First-principles data

Task: estimate the PBEsol result for silver chromium disulfide (#160) (uniaxial strain ∥ [1-100]: -1.5%) (remark: doubtful).
Answer: electron effective mass m* 0.64 m_0

Q: What does r2SCAN give for Na2HgI4 (#82) (-2% equibiaxial strain in (001))?
A: The electron effective mass m* is 0.55 m_0.

Q: What does PBE+U+D3 give for Cu2InAlO4 (#12) (+1% equibiaxial strain in (010))?
A: The electron effective mass m* is 0.44 m_0.

Task: estimate the PBEsol result for ordered CaTe0.75Se0.25 (#221).
Answer: electron effective mass m* 0.34 m_0

Task: estimate the PW91 result for Li2BiNbO6 (R-3) (+1% biaxial strain in the (0001) plane).
Answer: electron effective mass m* 0.73 m_0

Q: What does PBEsol give for Li2TaNbO6 (#146) (remark: doubtful)?
A: The electron effective mass m* is 2.46 m_0.

Task: estimate the LDA result for tantalum pentoxide (#139) (P = 1.5 GPa).
Answer: electron effective mass m* 0.36 m_0

Task: estimate the r2SCAN result for KAgCl2 (P-3m1) (on the lattice of RbAgCl2).
Answer: electron effective mass m* 0.40 m_0

Q: What does WC give for ScAl3O6 (#8) (+2.4% equibiaxial strain in (100)) (remark: doubtful)?
A: The electron effective mass m* is 0.88 m_0.

Task: estimate the PBE result for CsAlO2 (Fd-3m).
Answer: electron effective mass m* 0.35 m_0

Task: estimate the revPBE result for cubic lead hafnate.
Answer: electron effective mass m* 0.27 m_0

Q: What does PBEsol+D3(BJ) give for KMgAs (#129)?
A: The electron effective mass m* is 0.15 m_0.

Experiment gives unstrained SiC (6H, P63mc) an electron mass of 0.61 m_e.
Q: What does GFN1-xTB (tight binding) give for moissanite-6H (silicon carbide) (under +5.4% shear between [11-20] and [0001])?
A: The electron effective mass m* is 0.65 m_0.

Q: What does LDA give for Na2TaNbO6 (R-3) (-3% uniaxial strain along [0001])?
A: The electron effective mass m* is 0.48 m_0.

Task: estimate the WC result for BaSr2Ti3O9 (Cmmm).
Answer: electron effective mass m* 0.54 m_0

In experiments on BiI (C2/m), the electron mass is 0.15 m_e (2.6e+18 carriers per cm³, in the basal plane, Shubnikov-de Haas cyclotron mass).
Task: estimate the PBE+D3(BJ) result for beta-bismuth monoiodide (+2.4% equibiaxial strain in (100)).
Answer: electron effective mass m* 0.13 m_0